Q: What does DFT (r2SCAN) give for rock salt silver bromide (at a pressure of 1.5 GPa)?
A: The m.p. is 612.9 K.
Experimentally, AgBr (face centered cubic, Fm-3m) at ambient pressure has a melting point of 432 °C.

Task: estimate the SevenNet-l3i5 (machine-learned potential) result for LiNa2CuSe2 (P-6m2) (-1% biaxial strain in the (0001) plane) (remark: without LO-TO splitting).
Answer: highest phonon wavenumber at q = 0 (without LO–TO splitting) 440 cm^-1

Q: What does PET-OMat-S (machine-learned potential) give for FeB-type lanthanum monosilicide (Pnma, No. 62)?
A: The formation enthalpy is -0.75 eV per atom.
When it is measured, the formation enthalpy is -130 kJ/mol (298 K).

Q: What does PET-OMat-S (machine-learned potential) give for ZrSi7C8 (P3m1, No. 156)?
A: The lowest zone-center optical phonon frequency (negative if imaginary) is 38.47 cm^-1.

Task: estimate the PBE+D3(BJ) result for BaCl2 (P-62m) (remark: without LO-TO splitting).
Answer: highest phonon wavenumber at q = 0 (without LO–TO splitting) 220 cm^-1

Q: What does DFT (PBE) give for PbGe3 (P3m1) (on the lattice of SnGe3)?
A: The mean density of states in a window of roughly ±0.4 eV centred on E_F is 0.178 states/eV per atom.

Q: What does SCAN give for a nanosheet of BiSbS3 (+3% in-plane biaxial strain) (remark: doubtful)?
A: The conduction band minimum below the vacuum level is 5.65 eV.

Task: estimate the DFT (PBEsol) result for La2MgGe3Si3 (Amm2).
Answer: mean density of states in a window of roughly ±0.2 eV centred on E_F 0.326 states/eV per atom

Q: What does PET-OMat-S (machine-learned potential) give for spinel mercury chromium sulfide?
A: The V/N is 19.7 Å³/atom.

Q: What does PET-OMAD-S (machine-learned potential) give for In2AlP2Sb (Imm2, No. 44) (biaxial ε_∥ = -0.75%, (100) plane) (remark: without LO-TO splitting)?
A: The highest phonon wavenumber at q = 0 (without LO–TO splitting) is 375 cm^-1.

Task: estimate the DFT (PBEsol) result for V2O5 (I4/mmm).
Answer: calculated VBM–CBM gap 0.00 eV
When V2O5 (Pmmn) is measured, the optical gap is 2.31 eV (powder, diffuse reflectance).

Q: What does DFT (PBE) give for ScTaMo2 (P2/m) (+2% biaxial strain in the (001) plane, other dimensions held)?
A: The mean density of states in a window of roughly ±0.2 eV centred on E_F is 1.032 states/eV per atom, the average Fermi velocity is 3.895 10⁵ m/s, the total energy per atom referenced to zero strain is 15.89 meV/atom and the average in-plane stress (tensile positive) is 7.155 GPa.